PtTl2 (I4/mcm): calculated and measured properties

Band gap: calculated: LDA 0.00 eV; r2SCAN 0.00 eV; PBEsol 0.00 eV; PBE 0.00 eV; r²SCAN+rVV10 0.00 eV | measured: 0 eV (C16, a metal, no gap)
Lattice constant c: calculated: PBE 5.658 Å; r2SCAN 5.619 Å | measured: 5.563 Å (CuAl2 type); 5.565 Å (diffraction)
Superconducting temperature: calculated: isotropic Eliashberg theory in r²SCAN 2.2 K; anisotropic Eliashberg theory in r²SCAN 2.3 K; anisotropic Eliashberg theory in PBEsol 1.2 K; isotropic Eliashberg theory in PBEsol 1.1 K | measured: 1.58 K (C16)
Lattice constant a: calculated: r2SCAN 6.944 Å; PBE 7.043 Å | measured: 6.822 Å (CuAl2 type)
Volume: calculated: PBE 23.4 Å³/atom; LDA 21.26 Å³/atom; PET-OMat-S (machine-learned potential) 23.53 Å³/atom; r²SCAN+rVV10 22.04 Å³/atom; r2SCAN 22.59 Å³/atom; PBEsol 21.81 Å³/atom | measured: 21.58 Å³/atom (diffraction)